DFT results

Ag2CoSn3Se8 in R-3m, neutral Se-on-Ag antisite, 28-atom cell by PBEsol+DMFT => largest lasting moment of a d shell in the paramagnet 0.299 μB, largest instantaneous moment of a d shell 1.421 μB
In4AlPSb4 in R3m, rhombohedral by optPBE-vdW => density of states within about 0.4 eV of the Fermi level 0.057 states/eV per atom
TaW2MoP4 in P-6m2, hexagonal by DFT (PBEsol) => density of states within about 0.2 eV of the Fermi level 0.403 states/eV per atom, shear modulus (Hill average) 143.8 GPa, Young's modulus (Hill average) 359.9 GPa, elastic constant C11 358.3 GPa, elastic constant C12 137.6 GPa, elastic constant C13 181.1 GPa
LaRhGa3 in I4mm by HISS => calculated band gap 0.00 eV
Fe4Cu3CdO12 in Im-3, neutral Cu-on-Fe antisite, 40-atom cell, from the pure elements by DFT (PBEsol) => defect formation energy 2.29 eV
Mg2Rh5ZnB2 in P4/mbm, Ag substituting for Mg, 1 in 8 by DFT (PBEsol) => density of states within about 0.4 eV of the Fermi level 0.372 states/eV per atom
Sr4FeSbO8 in Cmmm, orthorhombic, neutral vacancy on the strontium sublattice (VSr) (site 2 of 2), 28-atom cell by PBEsol+DMFT (remark: not the ground state) => largest lasting moment of a d shell in the paramagnet 3.863 μB, largest instantaneous moment of a d shell 3.979 μB
MgPd6Ag5 in C2/m, monoclinic, neutral vacancy on the palladium sublattice (VPd) (next to 7 Ag, 1 Mg and 4 Pd), 36-atom cell by DFT (PBEsol) => density of states within about 0.4 eV of the Fermi level 0.481 states/eV per atom
KHO in P21/c, (010) surface, 3.9 Å film by optB88-vdW => ionization energy 4.17 eV
LiCuAl2Se4 in I-4, tetragonal, neutral vacancy on the lithium sublattice (VLi), 64-atom cell, from the pure elements by PET-OMat-S (machine-learned potential) => defect formation energy 2.00 eV
Ti4CO in I41md, tetragonal, (110) slab, 9.9 Å film by HISS => calculated band gap 0.00 eV
La2AgCu in P4/mmm, tetragonal, (110) slab, 13.1 Å film by DFT (PBEsol) => density of states within about 0.2 eV of the Fermi level 1.075 states/eV per atom
Ruddlesden-Popper Sr2TiO4, arsenic replacing oxygen (AsO) (next to 1 Ti), 1 in 20 by hybrid DFT (HSE06) (remark: doubtful) => calculated widest gap near the Fermi level 1.198 eV; vs expt.: undoped Sr2TiO4 (I4/mmm): band gap = 3.52 eV (powder, 295 K, diffuse reflectance)
CaWO4 in I41/a, tetragonal, hafnium replacing calcium (HfCa), 25% Hf by DFT (r2SCAN) (remark: doubtful: the moment doesn't fit the electron count, so bands are partly filled on this k-mesh) => net spin moment of the cell 1.111 μB, largest spin moment on one atom 0.492 μB
HfPt3Pd4 in Immm, (010) surface, 9.9 Å film by DFT (r2SCAN) => mean distance to the nearest neighbour 2.725 Å, distance between the film's outermost nuclei 8.080 Å, shortest distance between two atoms 2.664 Å
Nb2Fe in I4/mcm, tetragonal, (100) slab, 12.0 Å film by DFT (PBEsol) => calculated band gap 0.00 eV